First-principles data

PET-OMAD-S+D3(BJ) (machine-learned potential) predicts that C₁₀H₄N₂S₂ (P1̄) (at 2 gigapascals) has a volume of 10.5 Å³/atom. In the lab, C10H4N2S2 (P-1) at ambient pressure shows a volume of 12.78 Å³/atom (173 K, diffraction). HSE06 gives SnMgSe₂ (Pmc2₁) a volume of 32.5 Å³/atom. PET-OMat-S (machine-learned potential) gives TaMnNi₅Rh (Pmmm) (under uniaxial strain of +0.8% in the [010] direction) a volume of 12.3 Å³/atom. rVV10 predicts that Fe2CrCSn (P4/mmm) (remark: doubtful) has a volume of 12.1 Å³/atom.